DFT results

[DFT-PBEsol] Na2Te3Mo3O16 (space group C2), neutral O vacancy (site 1 of 8), 24-atom cell: theoretical largest E_g near the Fermi energy = 1.182 eV, theoretical E_LUMO − E_HOMO = 1.137 eV [measured: undoped Na2Te3Mo3O16 (C2): band gap 2.95 eV]
[GW (G0W0@PBE)] ScSiGeTaO8 (space group I-4m2, #119): theoretical VBM–CBM gap = 5.7 eV
[DFT-HSE06] (11-20)-oriented MgCuP surface (space group P6_3mc, #186), film thickness 5.9 Å (remark: doubtful: the cells may differ in a second way, such as a distortion that only some of them made, so their differences needn't come from the stated change): E_vac − E_CBM = 3.2 eV
[DD-PBE0] MgVO3 (space group Cmcm, #63), molybdenum substituting for vanadium, substituted fraction x = 1/6 (remark: doubtful): theoretical largest E_g near the Fermi energy = 3.121 eV
[DFT-PBEsol] MgRh2Al (space group P4/mmm), (110) surface, 6.4 Å film: electron work function = 4.5 eV
[SOGGA] Zr4AuSnC2 (space group P-6m2, #187), neutral zirconium vacancy (site 2 of 2), 32-atom simulation cell: density of states N(E) averaged over approximately E_F ± 0.4 eV = 0.493 states/eV per atom
[DFT-HSE06] HfZr4C5 (space group I4/mmm): density of states N(E) averaged over approximately E_F ± 0.4 eV = 0.097 states/eV per atom
[optB88-vdW] (001)-oriented LaCrS3 surface (space group Pnma, #62), film thickness 13.0 Å: E_vac − E_CBM = 4.3 eV
[HISS] YCuSi (space group P4/nmm, #129), gallium substituting for silicon, substituted fraction x = 1/8: density of states N(E) averaged over approximately E_F ± 0.4 eV = 0.235 states/eV per atom
[PET-OMat-S (machine-learned potential)] ScPdCu3Ni (space group R3m, #160): VRH shear modulus G = 56.91 GPa, modulus of elasticity (Hill average) = 150.5 GPa, largest normal-mode wavenumber at the simulation cell's Brillouin-zone center = 343.4 cm^-1, excess enthalpy over a mechanical mixture of F-43m ScPdNi4 and F-43m ScPdCu4 = -18.45 meV/atom, ν (Hill average) = 0.323, aggregate compressional wave velocity V_P = 5.146 km s⁻¹
[DFT-HSE06] BaLa2S4 (space group I-42d), K substituting for Ba, 1 in 4 (remark: doubtful): net magnetic moment of the simulation cell (spin only) = 1 μ_B
[DFT-HSE06] (100)-oriented Pb2SnS3 surface (space group Pmmn, #59), film thickness 12.4 Å: E_vac − E_CBM = 3.3 eV
[DFT-r2SCAN] Sr11Ca (space group P4/mmm, #123), neutral strontium vacancy (site 2 of 5), 24-atom simulation cell: density of states N(E) averaged over approximately E_F ± 0.4 eV = 1.250 states/eV per atom
[BLYP] Ba2LaNbO6 (space group C2/m, #12), sulfur substituting for oxygen (5-fold site), substituted fraction x = 1/24 (remark: doubtful: it includes the strain energy of another functional's geometry): ΔE_sub = 3.1 eV
[r2SCAN+SOC] Ba2Au3Ge (space group Pmm2, #25): density of states N(E) averaged over approximately E_F ± 0.4 eV = 0.502 states/eV per atom
[DFT-r2SCAN] (110)-oriented Y2CoZn surface (space group Fm-3m, #225), film thickness 12.0 Å: electron work function = 3.3 eV
[DFT-HSE06] (11-20)-oriented PtNi3 surface (space group R-3m, #166), film thickness 5.2 Å (remark: doubtful: it includes the strain energy of another functional's geometry): surface energy per unit area = 1.8 J/m^2
[DFT-PBEsol] (100)-oriented TiVW surface (space group P4/nmm, #129), film thickness 9.3 Å: surface energy per unit area = 2.7 J/m^2
[PET-OMat-S (machine-learned potential)] Sr3Pd7Si2 (space group C2/m), As substituting for Si, 1 in 6: ΔE_sub = 0.7 eV
[WC] (10-11)-oriented Mg2Rh3Ge2 surface (space group R-3m, #166), film thickness 10.9 Å: density of states N(E) averaged over approximately E_F ± 0.2 eV = 0.521 states/eV per atom
[DFT-PBEsol] In5N4P (space group R3m, #160): formation energy = 0.1 eV per atom
[DFT-HSE06] IrCuAl2 (space group Cmme, #67), germanium substituting for aluminum (14-fold site), substituted fraction x = 1/24: ΔE_sub = 2.1 eV
[DFT-r2SCAN] (11-20)-oriented ordered In0.5Al0.5As surface (space group P3m1, #156), film thickness 4.1 Å: theoretical VBM–CBM gap = 2.2 eV
[DFT-HSE06] Sc5AsSe4 (space group Immm, #71), neutral scandium vacancy (site 2 of 3), 30-atom simulation cell: density of states N(E) averaged over approximately E_F ± 0.4 eV = 0.393 states/eV per atom
[SOGGA11] Sr2NbSbO7 (space group Cm) (remark: doubtful: it includes the strain energy of another functional's geometry): excess enthalpy over a mechanical mixture of Cmc21 Sr2Nb2O7 and Cmc21 Sr2Sb2O7 = -15.34 meV/atom
[DFT-PBEsol] Pt3Cu2Al2 (space group R3m): formation energy = -0.3 eV per atom
[HISS] (101)-oriented Ta3WRu2 surface (space group P4/mmm, #123), film thickness 9.0 Å: density of states N(E) averaged over approximately E_F ± 0.2 eV = 0.474 states/eV per atom
[DFT-r2SCAN] Ca2Ir3Si (space group R-3m, #166), neutral calcium vacancy, 24-atom simulation cell: density of states N(E) averaged over approximately E_F ± 0.4 eV = 0.697 states/eV per atom
[DFT-PBEsol] V4Pd (space group Fmmm, #69): density of states N(E) averaged over approximately E_F ± 0.2 eV = 1.208 states/eV per atom
[DFT-HSE06] D022 NbAl3 (space group I4/mmm), Sn substituting for Al (site 2 of 2), 1 in 27 (remark: doubtful: it includes the strain energy of another functional's geometry): ΔE_sub = 1.1 eV
[r2SCAN+SOC] NbTi3O8 (space group Pmm2, #25): density of states N(E) averaged over approximately E_F ± 0.4 eV = 0.477 states/eV per atom
[DFT-r2SCAN] Zr4Ti2NbBi (space group Amm2): S-wave velocity of the polycrystalline material = 1.894 km s⁻¹, elastic Debye temperature θ_D = 230.0 K